Calculated properties

GW (G0W0 from r2SCAN) predicts that Ge<sub>4</sub>Se<sub>3</sub>S (Pmn2<sub>1</sub>, orthorhombic) has a computed band gap E<sub>g</sub> of 1.2 eV. Experimentally, GeS0.25Se0.75 (alloy, Pnma) has a band gap of 1.27 eV (nanostructure, diffuse reflectance). HSE06 gives Rb<sub>2</sub>PtTeS (Imm2, orthorhombic) a computed band gap E<sub>g</sub> of 2.0 eV. HSE06 predicts that KMnTiS<sub>3</sub> (potassium manganese titanium sulfide) (P-1, triclinic) has a computed band gap E<sub>g</sub> of 1.7 eV. HSE06 gives IrV<sub>2</sub>Se<sub>6</sub> (iridium vanadium selenide) (P-1, triclinic) a computed band gap E<sub>g</sub> of 0.0 eV. r2SCAN gives the Sr-Cu-Al compound SrCu<sub>4</sub>Al<sub>2</sub> (I4/mcm, tetragonal) a computed band gap E<sub>g</sub> of 0.0 eV. r2SCAN predicts that the Ru-Sn compound RuSn<sub>4</sub> (I4/mmm, tetragonal) has a computed band gap E<sub>g</sub> of 0.0 eV. HSE06 gives Sr<sub>2</sub>CaRh<sub>3</sub>O<sub>8</sub> (strontium calcium rhodium oxide) (R3m, rhombohedral) a computed band gap E<sub>g</sub> of 0.2 eV. HSE06 predicts that Fr<sub>2</sub>Se<sub>2</sub> (francium selenide) (Immm, orthorhombic) has a computed band gap E<sub>g</sub> of 2.0 eV. HSE06 predicts that Rb<sub>2</sub>Th<sub>2</sub>S<sub>5</sub> (rubidium thorium sulfide) (Cmce, orthorhombic) has a computed band gap E<sub>g</sub> of 2.0 eV. HSE06 gives Ni<sub>2</sub>FeS<sub>4</sub> (nickel iron sulfide) (Fd-3m, cubic) a computed band gap E<sub>g</sub> of 0.0 eV. r2SCAN+rVV10 gives Rb4Ce3TbS8 (R-3m) (remark: 4f levels left out) a computed band gap E<sub>g</sub> of 0.8 eV. HSE06 gives ZrSe<sub>5</sub> (zirconium selenide) (Cmcm, orthorhombic) a computed band gap E<sub>g</sub> of 0.0 eV.